We ran rSCAN on a nanosheet of ordered MgBr$_{0.5}$Cl$_{1.5}$ and found that its theoretical band gap is 4.35 eV.
When ordered CdSe$_{0.5}$Te$_{0.5}$(11$\bar{2}$0) surface in P3m1, no. 156 (8.9 Å film) is calculated with PBE0@PBE, the theoretical band gap is 2.93 eV.
When Al$_{2}$InB$_{3}$N$_{6}$ in Cm, no. 8 is calculated with HSE06@PBE, the theoretical band gap is 3.65 eV.
When TaTe$_{4}$(110) surface in P4/mcc, no. 124 (9.4 Å film) is calculated with PBE, the theoretical band gap is 0.00 eV. In the lab, bulk TaTe4 (P4/mcc) shows a band gap of 0 eV (metallic, no gap).
When Mo$_{4}$W$_{2}$CoIr in Pm, no. 6 is calculated with PBE, the theoretical band gap is 0.00 eV.
We ran PBEsol+D3 on Bi$_{2}$S$_{3}$ in C2/m, no. 12 and found that its theoretical band gap is 0.44 eV. When Bi2S3 (orthorhombic, Pnma) is measured, the band gap is 1.3 eV.
We ran HSE06@PBE on CdZn$_{2}$S$_{3}$(100) surface in I$\bar{4}$m2, no. 119 (3.9 Å film) and found that its theoretical band gap is 3.39 eV.
When C49 TiSi$_{2}$(001) surface (10.7 Å film) is calculated with PBE, the theoretical band gap is 0.00 eV. Measurements on bulk TiSi2 (C49, Cmcm) find a band gap of 0 eV (metallic, no gap).
When AlNbO$_{4}$(010) surface in Pbcn, no. 60 (5.6 Å film) is calculated with PBEsol, the theoretical band gap is 3.90 eV.
When LiNbO$_{2}$(11$\bar{2}$0) surface in P6$_{3}$/mmc, no. 194 (4.3 Å film) is calculated with LDA, the theoretical band gap is 0.00 eV.
When CsCl-type RbI(110) surface (18.5 Å film) is calculated with PBEsol, the theoretical band gap is 3.21 eV. As measured, bulk RbI (rocksalt, Fm-3m) has a band gap of 6.1 eV.
When beta-SiC(110) surface (9.3 Å film, hydrogen-capped) is calculated with PBEsol, the theoretical band gap is 1.98 eV. Experiment gives bulk SiC (β (cubic, diamond-type), F-43m) a band gap of 2.2 eV.
We ran PBE+D3(BJ) on Li$_{2}$O(111) surface in Fm$\bar{3}$m, no. 225 (13.2 Å film) and found that its theoretical band gap is 2.92 eV. Measurements on bulk Li2O (Fm-3m) find an optical gap of 6.6 eV (optical absorption).
When Mg$_{2}$ZnO$_{3}$ in Immm, no. 71 is calculated with PW91, the theoretical band gap is 2.94 eV.
When the (111) surface of PbF2 in Fm-3m (13.8 Å film) is calculated with HSE06@PBE, the theoretical band gap is 5.66 eV. In the lab, bulk PbF2 (cubic, Fm-3m) shows a band gap of 5.0 eV.
When L21 Ni$_{2}$MnSn is calculated with r²SCAN+rVV10, the theoretical band gap is 0.00 eV.